Calculations on ScGaN2 in P-3m1 (on the lattice of GaAlN2) with HSE06+D3 yield a calculated band gap of 3.41 eV.

Calculations on In2O3 in C2/m (-3% biaxial strain in the (001) plane) with PBEsol yield an average volume per atom of 11.9 Å³ per atom. Measurements on unstrained In2O3 (R-3c) find a volume of 12.61 Å³/atom (diffraction).